Calculated properties

Task: estimate the r2SCAN meta-GGA result for BaZrN2 [R-3m, no. 166].
Answer: average volume per atom 15.9 Å3/atom

Task: estimate the r2SCAN meta-GGA result for ThRhAl [P-62m, no. 189].
Answer: formation energy from the elements -0.95 eV per atom

Q: What does r2SCAN meta-GGA give for CaAl2O4 [P63]?
A: The average volume per atom is 12.8 Å3/atom.
As measured, CaAl2O4 (P21/c) has a volume of 12.73 Å³/atom (diffraction).

Task: estimate the r²SCAN+rVV10 result for calcium diazenide [I4/mmm, no. 139].
Answer: D_calc 2.96 g cm⁻³, energy relative to competing phases -101 meV per atom, cohesive energy per atom 4.66 eV per atom and density of states at the Fermi energy 0.11 per eV per atom

Q: What does HSE06+D3 give for ReB2-type osmium diboride?
A: The D_calc is 13.45 g cm⁻³ and the energy relative to competing phases is 22 meV per atom.
When OsB2 (orthorhombic, Pmmn) is measured, the density is 12.83 g/cm³ (theoretical density).

Q: What does r2SCAN meta-GGA give for ScRuP [Pnma, no. 62]?
A: The average volume per atom is 15.0 Å3/atom.

Q: What does r²SCAN, averaged at 300 K give for Li4Sr3Si2N6 [C2/m, no. 12]?
A: The average hole effective mass is 0.92 mₑ.

Task: estimate the HSE06 hybrid DFT result for sodium tellurate [P2/c, no. 13].
Answer: calculated electronic band gap 3.85 eV